Simulation summary

NaBaIrH₆ in F4̄3m by r²SCAN -> V/N 13.1 Å^3/atom
Pd₄Au₃In in I4/mmm by r²SCAN -> V/N 16.4 Å^3/atom
Cs₂Hg₂Te₂S in C2/m by r2SCAN+rVV10 -> V/N 37.1 Å^3/atom
SrSn₄Se₆ in P1 by r2SCAN+rVV10 -> V/N 29.6 Å^3/atom
rubidium indium molybdate in P3̄m1 by r²SCAN -> V/N 18.8 Å^3/atom [measured: volume = 18.62 Å³/atom (diffraction)]
Tl₂CoI₄ in P2₁/m by r2SCAN+U+rVV10 -> V/N 38.6 Å^3/atom
SrPdTe in P6̄m2 by r2SCAN+rVV10 -> V/N 26.3 Å^3/atom
WMo₂Cr₃ in Cmmm by r²SCAN -> V/N 13.6 Å^3/atom
VNi6In in P4/mmm by r²SCAN -> V/N 11.7 Å^3/atom
Ce₄AmN₅ in I4/mmm by r²SCAN -> V/N 16.2 Å^3/atom
Sc₄Ni₂PtZn in R3̄m by r²SCAN -> V/N 16.8 Å^3/atom
Ta₂Ge in I4/mcm by r²SCAN -> V/N 16.7 Å^3/atom
LaScP2 in R-3m by r²SCAN -> V/N 23.1 Å^3/atom
LaAu₁₂Al₆ in R3̄m by r²SCAN -> V/N 18.6 Å^3/atom
La₂Pd₅Sn₃ in Ibam by r²SCAN -> V/N 21.9 Å^3/atom
Sc2RuPt in P4/mmm by r²SCAN -> V/N 16.9 Å^3/atom
C₇H₁₂N₆ in P1̄ by r2SCAN+rVV10 -> V/N 7.8 Å^3/atom
Ni5AuSe8 in F-43m by r²SCAN -> V/N 18.7 Å^3/atom
NaLiPuCl₅ in C2/c by r2SCAN+U -> V/N 28.0 Å^3/atom
Zn₂MnSiO₆ in P2₁ by r2SCAN+U -> V/N 11.0 Å^3/atom
Y2Ni3PtGa2 in P3m1 by r²SCAN -> V/N 17.0 Å^3/atom
Pd₅CuGa₆ in Cmmm by r²SCAN -> V/N 14.4 Å^3/atom
ZrTi₄Te₈ in R3̄m by r2SCAN+rVV10 -> V/N 27.0 Å^3/atom
Sc4PtGe3 in Pmm2 by r²SCAN -> V/N 19.2 Å^3/atom